compound & symmetry & system & method & remark & result & expt. \\
\hline
tetragonal BeCd3Te4 & I-42m, no. 121 & - & PET-OMat-S (machine-learned potential) & - & E_f -0.43 eV atom⁻¹ & - \\
SrLiSb & P-6m2 & - & r2SCAN & - & computed minimum direct band gap 1.413 eV & - \\
tetragonal YAgF4 & P4/mmm, no. 123 & at the lattice parameters of LaAgF4 & r2SCAN & - & E_onset (α = 10 μm⁻¹) 5.908 eV; reflectance (589 nm) 5.084 %; n at 589 nm 1.582; k at 589 nm 0.000; n at 193 nm 1.807; k at 193 nm 0.208 & - \\
tetragonal AgCu2Ga & P4/mmm, no. 123 & - & SCAN & - & N(E) within ~0.2 eV of E_F 0.276 states/eV per atom; average electron speed at the Fermi level 11.30 10⁵ m/s & - \\
tetragonal Cu2ZnI4 & I-42m, no. 121 & - & r2SCAN & - & average electron effective mass 0.27 m0 & - \\
B4PAsSb2 & Amm2 & +1.5% biaxial strain in the (010) plane & r2SCAN & - & lowest zone-center optical phonon frequency (negative if imaginary) 99.75 1/cm; κ_l,avg (300 K) 131.9 W/(m·K); average lattice thermal conductivity of the isotopically pure crystal at 300 K 152.5 W/(m·K) & - \\
Au3NbTe4 & P-43m & - & LDA & - & E_f -0.23 eV atom⁻¹ & - \\
monoclinic ordered Zr0.5Ti0.5Te2 & P2/m, no. 10 & +2.4% biaxial strain in (100), no Poisson relaxation & HSE06+D3(BJ) & - & N(E) within ~0.2 eV of E_F 0.241 states/eV per atom; strain energy 11.13 meV per atom; avg. in-plane stress (+ = tension) 2.592 GPa & - \\
trigonal MgZn2O3 & P3m1, no. 156 & - & HSE06 & - & computed energy band gap 2.84 eV & MgZn2O3 (alloy, P63mc): band gap = 3.99 eV (film, optical transmission) \\
orthorhombic MnNi5 & Cmmm, no. 65 & shear strain of +3.38% between the [100] and [010] directions & PBEsol+SOC & - & N(E) within ~0.2 eV of E_F 1.185 states/eV per atom; maximum site-projected spin moment 3.187 μB; largest orbital moment magnitude on any atom 0.038 μB & - \\
tetragonal AgScSe2 & I-42d, no. 122 & - & HSE06 & - & E_f -1.17 eV atom⁻¹ & - \\
trigonal Li3Y2ScS3Te3 & P31m, no. 157 & - & PBEsol & - & E_f -1.53 eV atom⁻¹ & - \\
rhombohedral C5P4 & R3c, no. 161 & - & r2SCAN+D3(BJ) & - & E_f 1.16 eV atom⁻¹ & - \\
L12 VPd3 & - & under biaxial strain of +2.4% in the (111) plane & r2SCAN & not the ground state & lowest zone-center optical phonon frequency (negative if imaginary) 111.3 1/cm & - \\
AlB2N3 & Cm & at 12 GPa & PBEsol on HSE06 bands + SOC & - & orientation-averaged electron mobility at 300 K 104.5 cm2/V·s & - \\
trigonal ordered Mg0.25Cd0.25Zn0.5Se & P3m1, no. 156 & - & r2SCAN & - & lowest zone-center optical phonon frequency (negative if imaginary) 33.37 1/cm; κ_l,avg (300 K) 6.618 W/(m·K); basal-plane (⊥ c) lattice thermal conductivity at T = 300 K 7.564 W/(m·K); κ_L,c(300 K) 4.725 W/(m·K); average lattice thermal conductivity of the isotopically pure crystal at 300 K 6.871 W/(m·K) & - \\
tetragonal AgCu2Al & I4/mmm, no. 139 & - & r2SCAN+rVV10 & - & N(E) within ~0.2 eV of E_F 0.292 states/eV per atom; average electron speed at the Fermi level 11.04 10⁵ m/s & - \\
tetragonal MoTi3C4 & I4/mmm, no. 139 & - & PET-MAD-S 1.6 (machine-learned potential) & - & E_f -0.84 eV atom⁻¹ & - \\
tetragonal AgZn2AlS4 & I-42m, no. 121 & - & LDA & - & cell volume per atom 19.4 Å3/atom & - \\
orthorhombic VRuIrPt & Pmmm, no. 47 & - & r2SCAN & - & E_f -0.44 eV atom⁻¹ & - \\
tetragonal Zn4Cu & I4/mmm, no. 139 & at the lattice parameters of Pt4Cu & MACE-MPA-0 (machine-learned potential) & without LO-TO splitting & highest Γ-point phonon frequency 146 1/cm & - \\
trigonal KScTe2 & P-3m1, no. 164 & - & PET-OMAD-S (machine-learned potential) & - & cell volume per atom 31.5 Å3/atom & - \\
CaYAu2Ga4 & Amm2 & - & PBEsol & - & lowest zone-center optical phonon frequency (negative if imaginary) 70.90 1/cm; e-ph coupling constant 0.237; conduction-electron mean free path at 300 K 12.24 nm & - \\
orthorhombic SrAg2GaSn & Imm2, no. 44 & - & r2SCAN & - & E_f -0.35 eV atom⁻¹ & - \\
tetragonal Zr2AuCu & P4/mmm, no. 123 & - & r2SCAN & - & cell volume per atom 18.6 Å3/atom & - \\
tetragonal ordered ZrSiSe0.25S0.75 & I4mm, no. 107 & - & r2SCAN & - & B_0 118 GPa & - \\
orthorhombic Ta3Nb2Mo & Cmmm, no. 65 & - & HSE06 & - & computed energy band gap 0.00 eV & - \\
tetragonal Ti2WIn & P4/mmm, no. 123 & - & r2SCAN-L & - & cell volume per atom 17.5 Å3/atom & - \\
tetragonal zinc monoselenide & P42/mnm, no. 136 & - & PBEsol & - & cell volume per atom 23.5 Å3/atom & ZnSe (F-43m): volume = 22.55 Å³/atom (diffraction) \\
trigonal ordered MoS0.75Se0.5Te0.75 & P3m1, no. 156 & - & r2SCAN+rVV10 & doubtful: the gap is so narrow that the bands may be crossed or inverted & computed minimum direct band gap 0.561 eV & - \\
WPd4 & I4/m & - & r2SCAN & - & electrical resistivity at 300 K 26.4 μΩ-cm & - \\
L12 PtNi3 & Pm-3m, no. 221 & under biaxial strain of +1.5% in the (001) plane & r2SCAN & - & calculated density 12.79 g/cm³; mean nearest-neighbour distance 2.560 Å; shortest bond length from Pt to its first coordination sphere 2.560 Å; maximum first-shell Pt–neighbour separation r_max 2.600 Å; out-of-plane strain normal to (001) -1.654 % & - \\